{"compound": "monoclinic cerous phosphate", "space_group": "P2₁/c, #14", "method": "B3LYP", "calculated energy gap [eV]": 4.49}
{"compound": "cubic gadolinium sesquioxide", "method": "BLYP", "formation energy from the elements [eV per atom]": -3.63, "experiment": "formation enthalpy -1817.1 kJ/mol (298 K)"}
{"compound": "hexagonal Al₃Pd₂Sm", "space_group": "P6/mmm, #191", "method": "r2SCAN+rVV10", "formation energy from the elements [eV per atom]": -0.90}
{"compound": "Ca4Al6WO16", "space_group": "I-43m", "method": "revPBE", "formation energy from the elements [eV per atom]": -2.81}
{"compound": "cubic AlNbNi₂", "space_group": "Fm3̄m, #225", "method": "r2SCAN+rVV10", "formation energy from the elements [eV per atom]": -0.45}
{"compound": "cubic neodymium hexaboride", "space_group": "Pm3̄m, #221", "method": "PBE0", "lattice constant a [Å]": 4.118, "experiment": "a = 4.129 Å (CaB6 type, single crystal, X-ray diffraction)"}
{"compound": "cubic yttrium hexaboride", "space_group": "Pm3̄m, #221", "method": "BEEF-vdW", "K_0 [GPa]": 172, "experiment": "bulk modulus 165.9 GPa (cubic CaB6-type, 300 K, synchrotron X-ray diffraction in diamond anvil cell)"}
{"compound": "inverse spinel diiron nickel tetraoxide", "space_group": "Imma, #74", "method": "r2SCAN0", "μ_spin(Ni) [μB]": 1.71, "μ_spin(Fe) [μB]": 4.07, "experiment": "NiFe2O4 (Fd-3m): ordered moment 2.22 μB (for Ni, octahedral site, neutron diffraction); NiFe2O4 (inverse spinel, Fd-3m): ordered moment 4.73 μB (for Fe, octahedral B site, neutron diffraction)"}